{"compound": "trigonal Se", "space_group": "P3121", "system": "+1.5% biaxial strain in the (0001) plane", "lab value": "unstrained Se (P3221): volume = 27.10 Å³/atom (diffraction)", "method": "r2SCAN+rVV10", "volume [Å3/atom]": 27.5}
{"compound": "YZrSnC", "space_group": "P-3m1", "method": "GGA-PBEsol", "compression modulus [GPa]": 107}
{"compound": "rhombohedral strontium palladium hydride (SrPdH₆)", "space_group": "R3̄m, rhombohedral", "system": "-1.5% [0001] uniaxial strain", "method": "r²SCAN", "cell parameter a [angstrom]": 4.844, "c lattice constant [angstrom]": 12.14, "ρ [g cm⁻³]": 4.040, "avg. NN distance rNN [angstrom]": 1.749, "minimum first-shell coordination distance d_min of H [angstrom]": 1.617, "maximum first-shell H–neighbour separation r_max [angstrom]": 1.617}
{"compound": "In2PAs", "space_group": "R3m", "system": "+1% biaxial strain in the (0001) plane", "method": "r²SCAN", "theoretical band gap Eg [eV]": 0.40}